Hf1 S3 Te1 Zr1 in Cm, two-dimensional structure, 1-layer; r2SCAN+D3(BJ); calculated band gap Eg: 0.2 eV
Co6 Ru1 in C2/m, (100) surface plane, d_slab = 3.9 Å; PBEsol; calculated band gap Eg: 0.0 eV
InGaSe2 in P63mc, sheet, 1 layer; optB88-vdW; calculated band gap Eg: 1.6 eV
delafossite silver indium oxide, (11-20) surface plane, d_slab = 6.6 Å; HSEsol; calculated band gap Eg: 1.7 eV [experiment: bulk AgInO2 (3-layer polytype, R-3m): band gap 2.05 eV (powder, diffuse reflectance)]
As3 Ga3 In1 N1 in Pmm2; PBEsol0; calculated band gap Eg: 0.6 eV
Mg2 O3 Zn1 in P-3m1, (10-10) surface plane, d_slab = 7.8 Å; PBE (remark: doubtful: the gap is so narrow that the bands may be crossed or inverted); calculated band gap Eg: 0.0 eV
Ge1 O2 Pb1 in Pc; HSE06@PBE; calculated band gap Eg: 2.3 eV
YFe2B2 in I4/mmm, (100) surface, 7.2 Å film; vdW-DF-cx; calculated band gap Eg: 0.0 eV
As2 Mg2 P4 Zn1 in P-42m; LDA; calculated band gap Eg: 0.0 eV
alpha-quartz germanium dioxide in P3121, (0001) surface plane, d_slab = 5.7 Å; HSE06@PBE; calculated band gap Eg: 3.8 eV [experiment: bulk GeO2 (hexagonal, quartz type, P3121): band gap 6.6 eV]
Hf1 N4 Ti3 in C2/m, (010) surface plane, d_slab = 4.6 Å; r²SCAN; calculated band gap Eg: 0.0 eV
Ge2 Hf1 O8 Zr1 in I-4; HSE06@PBE; calculated band gap Eg: 5.9 eV
ZrMo2O8 in P-3m1, sheet, 1 layer; r2SCAN+rVV10; calculated band gap Eg: 3.7 eV
Br2 Cl4 Li1 Na5 in C2; HSE06@PBE; calculated band gap Eg: 5.8 eV
tetragonal rutile tin dioxide, (100) surface plane, d_slab = 14.5 Å; HSE06@PBE; calculated band gap Eg: 2.7 eV [experiment: bulk SnO2 (P42/mnm): band gap 3.6 eV (300 K, optical)]
titanium nitride (TiN), (001) surface plane, d_slab = 6.3 Å; r²SCAN; calculated band gap Eg: 0.0 eV [experiment: bulk TiN (rock-salt (B1), Fm-3m): band gap 0 eV (a metal, no gap)]
Eu1 Mg1 in Pm-3m; PW91; calculated band gap Eg: 0.0 eV
Ba1 F4 Sr1 in P4/nmm, (100) surface plane, d_slab = 6.3 Å; r²SCAN; calculated band gap Eg: 6.0 eV
N3 Ta2 V1 in P-62m; LDA; calculated band gap Eg: 0.0 eV
wurtzite aluminum phosphide, (11-20) surface plane, d_slab = 11.7 Å; PBEsol+D3(BJ); calculated band gap Eg: 1.8 eV [experiment: bulk AlP (F-43m): band gap 2.45 eV (300 K, indirect absorption edge)]
PdNiSi4 in R-3m, (11-20) surface, 5.9 Å film; r²SCAN; calculated band gap Eg: 0.0 eV
Cd1 Hg1 S2 in Pmn21, (100) surface plane, d_slab = 12.7 Å; HSE06@PBE; calculated band gap Eg: 1.9 eV
Ge1 Pt2 Si1 in Pmma, (100) surface plane, d_slab = 9.9 Å; revPBE; calculated band gap Eg: 0.0 eV
S2 Sn1 Te2 Zr1, two-dimensional structure; HSE03; calculated band gap Eg: 0.0 eV
palladium diantimonide (PdSb2) in C2/c, (001) surface plane, d_slab = 6.0 Å; HSE03 (remark: doubtful: the step to a band edge, which was taken from another method's bands, may not hold here); calculated band gap Eg: 0.0 eV [experiment: bulk PdSb2 (Pa-3): band gap 0 eV (a metal, no gap)]
W2Si3Ge in Amm2, (010) surface, 9.2 Å film; PBE; calculated band gap Eg: 0.0 eV
Al2 In1 P3 in P3m1, (11-20) surface plane, d_slab = 4.0 Å; LDA; calculated band gap Eg: 2.1 eV
Pt1 Sn3 Te8 in P-3m1, (10-10) surface plane, d_slab = 11.1 Å; PBE; calculated band gap Eg: 0.0 eV
low cristobalite (silica), (100) surface plane, d_slab = 7.6 Å; optB86b-vdW; calculated band gap Eg: 5.5 eV [experiment: bulk SiO2 (quartz, P3121): band gap 9.0 eV (approximate)]
K3 Nb1 O9 Sb1 Ta1 in Amm2; HSE06@PBE; calculated band gap Eg: 4.1 eV
4H-zinc selenide, (10-10) surface plane, d_slab = 3.4 Å; LDA; calculated band gap Eg: 2.1 eV [experiment: bulk ZnSe (phase not stated): band gap 2.7 eV (300 K, direct; zincblende and wurtzite not distinguished)]
C3 N1 Zr4 in R-3m, (11-20) surface plane, d_slab = 5.0 Å; r²SCAN; calculated band gap Eg: 0.0 eV